rVV10 gives monoclinic C$_{34}$H$_{22}$S$_4$ [C2/m, #12] (remark: doubtful: the cell may not be fully relaxed) a lattice constant a of 10.88 Å, a b of 20.91 Å, a unit-cell parameter c of 5.815 Å and a lattice angle β of the conventional cell of 98.21 degrees. In the lab, it shows a = 10.868, b = 20.973, c = 5.946 Å (single crystal, 150 K, single-crystal X-ray diffraction, on the paper's own axes).
HSE gives tetragonal AsCs$_2$K$_2$Mg$_4$Sb$_3$ [I4mm, #107] a lattice constant a of 6.805 Å, a unit-cell parameter c of 17.46 Å, a density of 3.619 g/cm3 and a mean nearest-neighbour distance of 3.106 Å.
r²SCAN predicts that tetragonal O$_4$WY [I4$_1$/a, #88] (at 12 GPa) has a lattice constant a of 5.114 Å, a unit-cell parameter c of 10.54 Å, a density of 8.113 g/cm3, a mean nearest-neighbour distance of 1.925 Å and a change in cell volume of -7.936 %.
HSE gives trigonal Al$_2$O$_6$Te [P$\bar{3}$1m, #162] (-1.5% biaxial strain in the (11-20) plane) a lattice constant a of 4.710 Å, a unit-cell parameter c of 4.163 Å, a density of 5.692 g/cm3, a mean nearest-neighbour distance of 1.868 Å, a minimum first-shell coordination distance d$_{min}$ of Al of 1.861 Å and a maximum distance from Al to its first-shell neighbors of 1.891 Å.